Within MACE-MPA-0 (machine-learned potential), Ni2CoRu3Si4 in P2/m (remark: doubtful: the cell and its end members may not have kept one structure) is found to have a mixing energy relative to NiCo₂Si₂ and NiRu₂Si₂ in the Pmma structure of -0.739 meV per atom.
A (110)-oriented slab of Ru₂WTi₃ (about 9 Å thick, with Pt for the outermost Ru) was studied in vdW-DF-cx, where its E_vac − EF equals 4.16 eV.
As measured, undoped InYO3 (P63cm) has a band gap of 3.8 eV (powder, diffuse reflectance edge). Within HSE06 hybrid DFT, a substitutional Pb impurity at the In site (PbIn) in hexagonal InYO₃ in P6₃cm, hexagonal (1 in 6) is found to have a calculated largest energy gap near the Fermi level of 1.383 eV, a calculated gap between the highest occupied and lowest unoccupied levels of 0.739 eV, a total spin magnetic moment of the cell of 1 μ_B and a largest local magnetic moment (spin contribution) of 0.217 μ_B.
Within HSE06 hybrid DFT, a substitutional Mn impurity at the Ag site (MnAg) in cubic Ag₃AsO₄ in P-43n, cubic (1 in 12) is found to have a N(E) within ~0.4 eV of EF of 0.048 states/eV per atom, a spin polarization near the Fermi level of -0.61 %, a total spin magnetic moment of the cell of 4.999 μ_B and a largest local magnetic moment (spin contribution) of 4.322 μ_B.
Within AM05, tetragonal Ru₂MgBaO₈ in I-4, tetragonal is found to have a calculated E_gap of 0.00 eV.
A neutral In vacancy (site 1 of 2) in CoPd12In3 in P4/mmm (32-atom cell) was studied in GGA-PBEsol, where its N(E) within ~0.4 eV of EF equals 1.018 states/eV per atom, its spin polarization near the Fermi level equals -18.29 %, its total spin magnetic moment of the cell equals 5.879 μ_B and its largest local magnetic moment (spin contribution) equals 2.081 μ_B.
A neutral vacancy on the Ge sublattice (VGe) in triclinic Hf₃Ge in P1, triclinic (32-atom cell, Ge-rich) was studied in PET-MAD-S 1.6 (machine-learned potential), where its E_form equals 3.59 eV.
Within rVV10, hexagonal VSe₂ in P6₃/mmc, hexagonal is found to have a N(E) within ~0.4 eV of EF of 0.568 states/eV per atom, a spin polarization near the Fermi level of -3.64 % and a largest local magnetic moment (spin contribution) of 0.909 μ_B.
A neutral vacancy on the Mo sublattice (VMo) in monoclinic MoSnSe₄ in Cm, monoclinic (36-atom cell) was studied in HSE12s, where its N(E) within ~0.4 eV of EF equals 0.211 states/eV per atom.
Within r2SCAN meta-GGA, a neutral vacancy on the Nb sublattice (VNb) (site 2 of 2) in trigonal Nb₂Ta₄C₃ in P3m1, trigonal (36-atom cell, from the pure elements) is found to have an E_form of 5.07 eV.
chalcopyrite InAgTe₂ was studied in DFT-LDA, where its calculated gap between the highest occupied and lowest unoccupied levels equals 0.066 eV.
Within AM05, the (11-20) surface of AgIn3 in P-6m2 (9.7 Å film) (remark: doubtful: it includes the strain energy of another functional's geometry) is found to have a γ_surf of 0.40 J/m2.
the monoclinic Zn₅SSe₂Te₂(010) surface in Cm, monoclinic (8.2 Å film) was studied in HISS, where its calculated lowest direct band-gap energy E_dir equals 3.202 eV.
Within DFT-LDA, YTaN2O in Ima2 (remark: doubtful: it includes the strain energy of another functional's geometry) is found to have a formation energy from the elements of -2.33 eV per atom.
Within HSE06 hybrid DFT, the tetragonal Zr₂N₂O(100) surface in I4/mmm, tetragonal (8.0 Å film) is found to have a calculated lowest direct band-gap energy E_dir of 3.780 eV.
the tetragonal WTa₂ZrC₄(100) surface in I-4m2, tetragonal (11.2 Å film) was studied in GGA-PBEsol, where its E_vac − EF equals 3.55 eV.
Within r2SCAN meta-GGA, monoclinic Sn₂Ge₃ in Cm, monoclinic is found to have a unit-cell edge length a of 7.404 angstrom, a cell length b of 4.275 angstrom and a c lattice constant of 17.63 angstrom.
Within DSH, a substitutional Sb impurity at the Hg site (SbHg) in triclinic AlGaHgS₃Se in P1, triclinic (1 in 5) (remark: doubtful) is found to have a calculated largest energy gap near the Fermi level of 1.401 eV.
rhombohedral NbHf₂TiC₄ in R3m, rhombohedral was studied in GGA-PBEsol, where its frequency of the lowest Γ-point optical mode (negative values denote imaginary frequencies) equals 110.5 cm-1.
Within HISS, the tetragonal Sc₄CNO₂(100) surface in I4/mmm, tetragonal (11.2 Å film) is found to have a N(E) within ~0.2 eV of EF of 0.135 states/eV per atom.
Within GGA-PBEsol, neutral Y on the Hf site (YHf) in rhombohedral HfY₂MgO₆ in R3, rhombohedral (40-atom cell, from the pure elements) is found to have an E_form of 3.36 eV.
the tetragonal ZnAgGd₂(110) surface in P4/mmm, tetragonal (10.1 Å film) was studied in r2SCAN meta-GGA, where its magnetic moment equals 3.87 Bohr magnetons per atom.
Within MACE-MPA-0 (machine-learned potential), neutral Ba on the Sr site (BaSr) in rhombohedral Zn₂SrBa in R3m, rhombohedral (28-atom cell, from the pure elements) is found to have an E_form of 0.05 eV.
Within r²SCAN+SOC, tetragonal Rh₂Ta in I4₁/amd, tetragonal is found to have a N(E) within ~0.4 eV of EF of 0.529 states/eV per atom.
Within GGA-PBEsol, the (311) surface of L12 TiIr3 in Pm-3m (3.5 Å film) is found to have a γ_surf of 3.36 J/m2.
When GaAs0.6Sb0.4 (alloy, F-43m) is measured, the band gap is 0.95 eV (298 K, E0 transition; flash-evaporated films and bulk samples, optical measurement). the tetragonal Ga₅As₃Sb₂(100) surface in I-4m2, tetragonal (8.3 Å film) was studied in HSE06 hybrid DFT, where its calculated E_gap equals 1.18 eV.
Within MACE-MPA-0 (machine-learned potential), rhombohedral SrCsBr₃ in R3c, rhombohedral (remark: doubtful) is found to have a formation energy from the elements of -2.18 eV per atom.
Within HSE06 hybrid DFT, the trigonal Ga₃BN₃P(11-20) surface in P3m1, trigonal (6.4 Å film) is found to have a calculated E_gap of 2.12 eV.
Cu substituting for Hg in Ag2HgSiS4 in Pmn21 (1 in 4) was studied in r2SCAN meta-GGA, where its unit-cell edge length a equals 7.522 angstrom, its cell length b equals 7.037 angstrom, its c lattice constant equals 6.571 angstrom, its average nearest-neighbor distance at the 4-coordinate dopant site equals 2.322 angstrom and its change in cell volume per atom equals -2.850 %.
tetragonal Ru₂Sr₂O₇ in I4₁/amd, tetragonal was studied in r2SCAN meta-GGA, where its N(E) within ~0.4 eV of EF equals 0.374 states/eV per atom, its spin polarization near the Fermi level equals -45.68 % and its largest local magnetic moment (spin contribution) equals 1.716 μ_B.
A substitutional Sb impurity at the N site (SbN) in orthorhombic In₄NP₂As in Pmm2, orthorhombic (1 in 4) was studied in SG4, where its N(E) within ~0.4 eV of EF equals 0.077 states/eV per atom.
Within BLYP+D3, BaSeP2O8 in C2/m is found to have a volume of 14.2 A^3/atom.